Simulation summary

| compound | symmetry | theory | volume per atom [A^3/atom] | experiment |
|---|---|---|---|---|
| θ-TaN | P-6m2 | HSE06 hybrid DFT | 10.7 | volume = 10.78 Å³/atom (diffraction) |